ordered CdSnS₀.₅Te₁.₂₅Se₀.₂₅ (P2/m) was studied in PET-OMat-S (machine-learned potential), where its ΔHf equals -0.33 eV atom⁻¹.

In₂Cu₂NiAuHf₂ (P4̄m2) was studied in HSE12s+SOC, where its density of states N(E) averaged over approximately EF ± 0.2 eV equals 0.185 states/eV per atom.

InNi₄La₂Si₃ (P4̄m2) was studied in r2SCAN, where its a-axis lattice constant equals 4.168 Å, its cell length c equals 9.834 Å, its mass per unit volume equals 6.917 g/cm^3 and its mean nearest-neighbor separation equals 2.546 Å.

manganese tetraboride (Pnnm) (under uniaxial strain of +0.75% in the [100] direction) was studied in PET-OMat-S (machine-learned potential), where its strain energy equals 0.528 meV/atom and its uniaxial tensile stress (negative in compression) equals 3.215 GPa.

antiperovskite InTi₃N (under uniaxial strain of -1.6% in the [001] direction) was studied in MS-PBEl, where its strain energy equals -1.617 meV/atom and its uniaxial tensile stress (negative in compression) equals 0.982 GPa.

Within HSEsol, lanthanum diphosphide (Fm3̄m) is found to have a density of states N(E) averaged over approximately EF ± 0.2 eV of 0.801 states/eV per atom and an average Fermi velocity of 6.827 10⁵ m/s.

Within MACE-MPA-0 (machine-learned potential), Al6NP4As (P3m1) is found to have a V/N of 19.5 Å3/atom.

Within GAM, HfTi2SiO8 (Pmmn) is found to have a mh* (harmonic average over directions) of 2.297 mₑ.

Within MS1, CuNi₄La₂Si₃ (P4̄m2) (ε_biax = -1.5% in the (110) plane) is found to have a density of states N(E) averaged over approximately EF ± 0.2 eV of 0.650 states/eV per atom, a strain energy of 1.671 meV/atom and a mean biaxial stress (tension positive) of -1.520 GPa.

Within MACE-MPA-0 (machine-learned potential), CdGdAsO (P4/nmm) is found to have a C44 of 11.28 GPa, a νH of 0.367, a polycrystalline longitudinal sound velocity of 3.756 km s⁻¹, a S-wave velocity of the polycrystalline material of 1.723 km s⁻¹ and a Debye temperature from elastic constants of 215.3 K.

HgCaRb₂F₆ (Fm3̄m) was studied in PET-MAD-S 1.6 (machine-learned potential), where its ΔHf equals -2.97 eV atom⁻¹.

Al₄PbBaO₈ (Pm) was studied in DD-PBE0, where its theoretical band-gap energy equals 6.76 eV.

PbBaNCl (Pmm2) (under an applied pressure of 6 GPa) was studied in vdW-DF3-opt1, where its density of states N(E) averaged over approximately EF ± 0.2 eV equals 0.220 states/eV per atom and its average Fermi velocity equals 4.808 10⁵ m/s.

ordered RbAuSe₀.₅S₂.₅ (C2) was studied in OFR2, where its V/N equals 27.1 Å3/atom.

Within GFN1-xTB (tight binding), wurtzite indium(III) nitride (P6₃mc) (ε_biax = +1.5% in the (0001) plane) (remark: without LO-TO splitting) is found to have a top zone-centre optical mode of 422 1/cm. Experimentally, InN (F-43m) has a highest zone-centre phonon of 457 cm⁻¹ (film, Raman scattering).

Within SevenNet-0 (machine-learned potential), Ni12AlP3 (P4/mmm) is found to have a lowest Γ-point phonon frequency excluding acoustic modes (imaginary reported as negative) of -80.26 1/cm.

AlZnAgPd (P4̄3m) was studied in PBEsol, where its theoretical band-gap energy equals 0.00 eV.

Ga₂Fe₅Ge (I4/mmm) was studied in SevenNet-0 (machine-learned potential), where its bulk modulus K equals 163 GPa.

Within SOGGA11, Zn₃AuZr₂ (R3̄m) is found to have a V/N of 17.9 Å3/atom.

Within DD-RSH-CAM, C8H8BrNO2 (P21) (at 2 GPa) is found to have a theoretical Eg^dir of 5.047 eV.

Sn₂CdPbSe₄ (P2/m) was studied in r2SCAN-L, where its ΔHf equals -0.51 eV atom⁻¹.

Within PET-OMAD-S (machine-learned potential), MoSrAsO₂ (P4/mmm) is found to have a V/N of 16.1 Å3/atom.

D019 Fe3Ge (P63/mmc) was studied in TASK, where its net spin moment equals 2.01 μB/atom. Experimentally, it has a saturation moment per atom of 1.43 μB (Ni3Sn type).

ordered AuI₂Br₀.₅Cl₀.₅ (Pm) was studied in PBEsol+D3, where its V/N equals 31.1 Å3/atom.